Computed values

## β-Si$_3$N$_4$ [P6$_3$/m]
PBEsol results
harmonic average of the effective mass of holes over crystal directions: 0.975 m0

## Ga$_6$SeS$_5$ [Cm], +1% biaxial strain in the (100) plane
PBE+D3(BJ) results
longest Ga–neighbour distance in the first coordination sphere: 2.468 angstrom
lattice strain Δd/d$_0$ of the (100) planes: -0.832 %

## ordered RuGe$_{0.25}$Si$_{0.75}$ [R3], -1.5% biaxial strain in the (0001) plane
PBEsol results
V/N: 13 Å3/atom

## V$_5$O$_{12}$ [C2]
PBE results
heat of formation: -2.3 eV per atom

## ordered Mo$_{0.5}$W$_{0.5}$Co$_2$ [F$\bar{4}$3m]
EAM (force field) results
lowest Γ-point phonon frequency excluding acoustic modes (imaginary reported as negative): 49.56 cm-1

## ordered W$_{0.25}$Mo$_{0.75}$S$_{1.25}$Se$_{0.75}$ [Cm], +0.75% biaxial strain in the (100) plane
PBE+D3(BJ) results
longest S–neighbour distance in the first coordination sphere: 2.421 angstrom
lattice strain Δd/d$_0$ of the (100) planes: -0.267 %

## FeNiHgPb [P4mm]
PET-OMat-S (machine-learned potential) results
lowest Γ-point phonon frequency excluding acoustic modes (imaginary reported as negative): 53.08 cm-1

## ScCu2GaO4 [P-3m1]
GW (G₀W₀@PBE) results
calculated band-gap energy: 2.2 eV

## LiV2O4 [Fd-3m], -1.5% uniaxial strain along [001]
LDA results
net magnetic moment μ: 0.3 μ_B/atom

## InGaSe3 [R-3]
PBE results
density ρ: 5.725 g/cm^3
average nearest-neighbour interatomic distance: 2.619 angstrom
lattice constant a: 6.783 angstrom
lattice parameter c: 18.41 angstrom
Se-site bond length averaged over the 4 nearest neighbours: 2.724 angstrom

## InGaO$_3$ [C2/m], at 8 GPa
MACE-MPA-0 (machine-learned potential) results
V/N: 11 Å3/atom
experimental value: InGaO3 (P63/mmc) at ambient pressure: volume 11.42 Å³/atom (diffraction)

## Pb$_3$GeSe$_4$, atomically thin sheet
SevenNet-0 (machine-learned potential) results
heat of formation: -0.3 eV per atom

## Mn3YCa2O7 [Pmmm, no. 47]
PBE+U results
lattice constant a: 3.703 angstrom
unit-cell edge length b: 4.016 angstrom
lattice parameter c: 11.70 angstrom

## Li$_2$CrNiO$_4$ [Imma]
r2SCAN results
net magnetic moment μ: 0.5 μ_B/atom

## β-SnS [Cmcm], -1.2% uniaxial strain along [001]
mBJ results
CBM effective mass: 0.23 m0
experimental value: unstrained SnS (Pnma): electron mass 0.45 m_e (density-of-states, approximate)

## ZrSnTe$_4$ [P$\bar{3}$m1]
r2SCAN+D3(BJ) results
V/N: 32 Å3/atom

## InGaSe$_2$Te [R3m], on the lattice of AsGaSe2Te
PBE+D3(BJ) results
average nearest-neighbour interatomic distance: 2.693 angstrom
In-site bond length averaged over the 6 nearest neighbours: 2.768 angstrom

## ordered Ge$_{0.25}$Si$_{0.75}$C [P3m1], +0.75% uniaxial strain along [0001]
PBEsol results
V/N: 11 Å3/atom

## CsSnI$_3$ [P4/mbm]
r2SCAN results
V/N: 48 Å3/atom
experimental value: CsSnI3 (Pnma): volume 43.59 Å³/atom (300 K, diffraction)

## Cd4S3Se [P3m1], -1.5% biaxial strain in the (0001) plane
PBE results
lattice constant a: 4.181 angstrom
lattice parameter c: 14.02 angstrom
density ρ: 4.887 g/cm^3
average nearest-neighbour interatomic distance: 2.572 angstrom
shortest Se–X distance (X in the first shell): 2.634 angstrom
longest Se–neighbour distance in the first coordination sphere: 2.678 angstrom

## BiSbO$_4$ [Cmmm]
PBEsol results
harmonic average of the effective mass of holes over crystal directions: 0.679 m0

## PbZnSeTe [P3m1]
RPBE results
V/N: 36 Å3/atom

## L12 Fe$_3$Ni
PBE results
net magnetic moment μ: 2.1 μ_B/atom

## demicheleite-(Cl) (BiSCl)
PBE+D3(BJ) results
CBM effective mass: 0.79 m0